Calculated properties

Within r2SCAN meta-GGA, CuAl2-type BCr2 (+2% equibiaxial strain in (001)) is found to have a cell parameter a of 5.211 angstrom, a c-axis length of 4.180 angstrom, a mass density of 6.718 g/cm³, a mean nearest-neighbour (NN) spacing of 2.166 angstrom, a min. B–1NN distance of 2.090 angstrom and a longest B bond length in the first coordination shell of 2.205 angstrom. When unstrained BCr2 (C16, I4/mcm) is measured, a = 5.185, c = 4.316 Å. When unstrained BCr2 (CuAl2 type, I4/mcm) is measured, the density is 6.53 g/cm³ (theoretical (X-ray) density). Within rev-vdW-DF2, InGaCl6 (space group C2) is found to have a mean atomic volume of 24.8 Å3/atom. CoNi3Ru6 (space group P4mm) (-1.2% equibiaxial strain in (001)) was studied in GGA-PBEsol, where its relative change in the (001) interplanar spacing equals 1.400 %. Within GGA-PBEsol, Ag3CoSc4 (space group P4/mmm) (under uniaxial strain of +1.2% in the [001] direction) is found to have an E(ε) − E(0) of 0.281 meV/atom and an axial stress under uniaxial loading (tensile positive) of 0.580 GPa. Within HSE06+D3(BJ), Ge3SSe3Te2 (space group P3m1) is found to have a mean density of states in a window of roughly ±0.2 eV centred on EF of 0.341 states/eV per atom. Within r2SCAN meta-GGA, As2In5Sb3 (space group R3m) is found to have a mean atomic volume of 32.5 Å3/atom. Within GGA-PBEsol, Co6PdPt3Ni4 (space group P1) is found to have a mean density of states in a window of roughly ±0.4 eV centred on EF of 1.143 states/eV per atom, a spin polarisation near the Fermi level of -54.85 % and a largest local magnetic moment (spin contribution) of 1.826 μB. Within HSE06 hybrid DFT, AlAs3Ni12 (space group P4/mmm) is found to have a computed bandgap energy of 0.00 eV. Within MACE-MPA-0 (machine-learned potential), Mn2CoAl (space group F-43m) (+0.75% biaxial strain in the (110) plane) is found to have a mean atomic volume of 11.8 Å3/atom. C2CrN2Ni5 (space group Cm) (P = 1.5 GPa) was studied in CHGNet 0.3.0 (machine-learned potential), where its mean atomic volume equals 8.9 Å3/atom. ScRh4Al3 (space group Pmmm) was studied in GGA-PBEsol, where its mean density of states in a window of roughly ±0.2 eV centred on EF equals 0.282 states/eV per atom. chalcopyrite CuGaTe2 (space group I-42d) (+1% axial strain along [110] at fixed cross-section) was studied in GW (G₀W₀@PBE), where its computed minimum vertical band gap equals 0.902 eV. In experiments on unstrained CuGaTe2 (I-42d), the band gap is 1.2 eV. Within r2SCAN+D3(BJ), Ga3Ge2O14Sr3Ta (space group P321) (+2% equibiaxial strain in (0001)) is found to have a computed minimum vertical band gap of 4.286 eV. Within SevenNet-0 (machine-learned potential), Ga2Al2NP3 (space group P3m1) is found to have a bulk modulus B of 90 GPa. Within EAM (force field), Co7CuNi2 (space group P3m1) is found to have a polycrystalline shear modulus in the Voigt-Reuss-Hill approximation of 67.48 GPa, a Young's modulus (Voigt–Reuss–Hill average) of 179.3 GPa, an elastic stiffness coefficient c11 of 269.9 GPa, an elastic stiffness coefficient c12 of 148.5 GPa, an elastic stiffness coefficient c13 of 103.7 GPa and an elastic stiffness coefficient c33 of 316.5 GPa. Within HSE06 hybrid DFT, Ag2Nb2S5Se (space group Cm) (P = 3 GPa) (remark: doubtful: the average over energy may be far from the value at the Fermi level itself, and can even change the other way) is found to have a mean density of states in a window of roughly ±0.2 eV centred on EF of 0.327 states/eV per atom. Within GGA-PBEsol, BiNa2Te4Y (space group P2/m) (remark: doubtful) is found to have a mh* (harmonic average over directions) of 0.355 mₑ. Within BEEF-vdW, Br2Sn (space group P-3m1) is found to have a mean atomic volume of 38.0 Å3/atom. AsBaP2 (space group P-1) was studied in HSE06 hybrid DFT, where its bulk modulus B equals 42 GPa. NaNbWO6 (space group P-421m) (-1% biaxial strain in the (001) plane) was studied in GLLB-SC, where its mh* (harmonic average over directions) equals 4.085 mₑ. Se (space group C222_1) (-3% axial strain along [010] at fixed cross-section) was studied in HSE12, where its me* equals 0.59 mₑ. Within rev-vdW-DF2, cubic LaMnO3 is found to have a mean density of states in a window of roughly ±0.2 eV centred on EF of 0.249 states/eV per atom, a spin polarisation near the Fermi level of -30.14 % and a largest local magnetic moment (spin contribution) of 3.116 μB. In the lab, LaMnO3 (perovskite, Pnma) shows an ordered moment of 3.9 μB (for Mn). BeHgZn2Se4 (space group R3m) was studied in GGA-PBEsol (remark: without LO-TO splitting), where its maximum zone-center phonon frequency (no LO-TO splitting) equals 515 cm^-1. Within rev-vdW-DF2, P (space group Pa-3) is found to have a highest zone-center phonon frequency of the computed cell of 741.1 cm^-1. CoGa3Ge2Sc3 (space group P-62m) was studied in DFT-LDA, where its E_f equals -0.78 eV/atom. NiAs-type AuSn (-1% equibiaxial strain in (0001)) was studied in CHGNet 0.3.0 (machine-learned potential), where its mean atomic volume equals 23.9 Å3/atom. In the lab, unstrained AuSn (P63/mmc) shows a volume of 22.35 Å³/atom (diffraction). Within r2SCAN meta-GGA, Ni3Ag2Cu2 (space group C2/m) (remark: doubtful) is found to have an E_f of 0.22 eV/atom. Within HSE06+D3, AlCl2H19N2Si8 (space group P2_1) is found to have an average Si-site bond length (first coordination sphere) of 1.606 angstrom. Within PET-OMAD-S (machine-learned potential), ZrSc2Pt3Zn3 (space group Amm2) is found to have a mean atomic volume of 16.9 Å3/atom. Within GGA-PBEsol, Ga2In (space group I4/mmm) (+3% equibiaxial strain in (001)) is found to have a mean density of states in a window of roughly ±0.2 eV centred on EF of 0.421 states/eV per atom and a ⟨vF⟩ of 13.51 10⁵ m/s. BaCdGa2Zn (space group Imm2) (at the lattice parameters of BaZnInGa2) was studied in GGA-PBEsol, where its θD from elastic constants equals 246.8 K. Co3NiPd3 (space group Fmm2) (at the lattice parameters of Fe3Co3Ni) was studied in r2SCAN meta-GGA, where its mean density of states in a window of roughly ±0.2 eV centred on EF equals 0.798 states/eV per atom, its spin polarisation near the Fermi level equals -65.02 % and its largest local magnetic moment (spin contribution) equals 2.107 μB.